{"compound": "stibnite Sb2S3", "system": "carriers: electrons", "method": "HSE06 with spin-orbit coupling where it matters, over all directions", "mean electron effective mass [m_e]": 0.48}
{"compound": "body-centered tetragonal ZnO", "method": "HSE06 with spin-orbit coupling where it matters", "mean electron effective mass [m_e]": 0.27, "experiment": "ZnO (P63mc): electron mass 0.3 m_e"}
{"compound": "GaLiO2", "space_group": "Cm", "method": "DFT-r2SCAN", "mean electron effective mass [m_e]": 0.59}
{"compound": "InSiPS", "space_group": "P1", "method": "HSE06 with spin-orbit coupling where it matters, over all directions", "mean electron effective mass [m_e]": 0.43}
{"compound": "Mg2Hf2C3N8", "space_group": "R-3m", "method": "r²SCAN, without spin-orbit coupling, over all directions", "mean electron effective mass [m_e]": 0.95}
{"compound": "CuAu-I Ga0.5Al0.5As", "method": "HSE06 with spin-orbit coupling where it matters, over all directions", "mean electron effective mass [m_e]": 0.17}
{"compound": "Zn2AgLuTe4", "space_group": "R3m", "method": "HSE06 with spin-orbit coupling where it matters, over all directions", "mean electron effective mass [m_e]": 0.51}
{"compound": "HgI2Cl", "space_group": "P1", "method": "HSE06 with spin-orbit coupling where it matters, over all directions", "mean electron effective mass [m_e]": 1.17}
{"compound": "As2Se3", "space_group": "Pnma", "system": "carriers: electrons", "method": "HSE06 with spin-orbit coupling where it matters, over all directions", "mean electron effective mass [m_e]": 0.30, "experiment": "As2Se3 (phase not stated): electron mass 0.36 m_e"}
{"compound": "AlCl3", "space_group": "R-3c", "method": "r²SCAN, without spin-orbit coupling, over all directions", "mean electron effective mass [m_e]": 0.70}
{"compound": "Cd2TeS", "space_group": "P-4m2", "method": "HSE06 with spin-orbit coupling where it matters, over all directions", "mean electron effective mass [m_e]": 0.14}
{"compound": "MoSe2", "space_group": "P-6m2", "system": "carriers: electrons", "method": "HSE06 with spin-orbit coupling where it matters, over all directions", "mean electron effective mass [m_e]": 0.69, "experiment": "MoSe2 (P63/mmc): electron mass 0.8 m_e (monolayer)"}
{"compound": "HfBi2O4S", "space_group": "Pc", "method": "r²SCAN+rVV10, without spin-orbit coupling, over all directions", "mean electron effective mass [m_e]": 0.32}
{"compound": "LiBeSb", "space_group": "P63mc", "method": "HSE06 with spin-orbit coupling where it matters", "mean electron effective mass [m_e]": 0.35}
{"compound": "PtGeIrAsS2", "space_group": "Pca21", "method": "HSE06 with spin-orbit coupling where it matters, over all directions", "mean electron effective mass [m_e]": 1.07}
{"compound": "Bi2O3", "space_group": "Fd-3m", "method": "HSE06 with spin-orbit coupling where it matters, over all directions", "mean electron effective mass [m_e]": 0.61}
{"compound": "BaI2", "space_group": "Fm-3m", "method": "r²SCAN, without spin-orbit coupling, over all directions", "mean electron effective mass [m_e]": 0.66}
{"compound": "ZrSe2S", "space_group": "P21/m", "system": "carriers: electrons", "method": "HSE06 with spin-orbit coupling where it matters, over all directions", "mean electron effective mass [m_e]": 0.30}
{"compound": "rutile-type CaBr2", "space_group": "P42/mnm", "method": "r²SCAN, without spin-orbit coupling, over all directions", "mean electron effective mass [m_e]": 0.89}
{"compound": "AlGeS", "space_group": "R-3m", "method": "HSE06 with spin-orbit coupling where it matters, over all directions", "mean electron effective mass [m_e]": 0.55}
{"compound": "Sb2Te3", "space_group": "Pnma", "system": "carriers: electrons", "method": "HSE06 with spin-orbit coupling where it matters, over all directions", "mean electron effective mass [m_e]": 0.30}
{"compound": "vacancy-ordered double perovskite Cs2TeCl6", "space_group": "Fm-3m", "method": "HSE06 with spin-orbit coupling where it matters", "mean electron effective mass [m_e]": 0.84}
{"compound": "KBC5", "space_group": "P-6m2", "system": "carriers: electrons", "method": "HSE06 with spin-orbit coupling where it matters, over all directions", "mean electron effective mass [m_e]": 0.17}
{"compound": "ordered In0.5Ga0.5F3", "space_group": "Fm-3m", "method": "HSE06 with spin-orbit coupling where it matters, over all directions", "mean electron effective mass [m_e]": 0.44}
{"compound": "ordered PbZr0.5Ti0.5O3", "space_group": "P4mm", "method": "r²SCAN, without spin-orbit coupling, over all directions", "mean electron effective mass [m_e]": 1.12}
{"compound": "Ti2Bi2O7", "space_group": "Fd-3m", "method": "HSE06 with spin-orbit coupling where it matters, over all directions", "mean electron effective mass [m_e]": 1.19}
{"compound": "Ba2Ge2Te5", "space_group": "Pna21", "method": "HSE06 with spin-orbit coupling where it matters, over all directions", "mean electron effective mass [m_e]": 0.53}
{"compound": "GaBeAsTe", "space_group": "P3m1", "method": "HSE06 with spin-orbit coupling where it matters, over all directions", "mean electron effective mass [m_e]": 0.17}
{"compound": "MnCoBi2O6", "space_group": "C2/c", "method": "r²SCAN+U, without spin-orbit coupling, over all directions", "mean electron effective mass [m_e]": 0.65}
{"compound": "NaSr2SbO", "space_group": "P4/mmm", "system": "carriers: both", "method": "HSE06 with spin-orbit coupling where it matters, over all directions", "mean electron effective mass [m_e]": 0.21}
{"compound": "ZnInGaO4", "space_group": "Imma", "system": "carriers: electrons", "method": "HSE06 with spin-orbit coupling where it matters, over all directions", "mean electron effective mass [m_e]": 0.26, "experiment": "ZnInGaO4 (amorphous): electron mass 0.34 m_e"}
{"compound": "Ge2SeCl2", "space_group": "R3m", "method": "HSE06 with spin-orbit coupling where it matters, over all directions", "mean electron effective mass [m_e]": 0.41}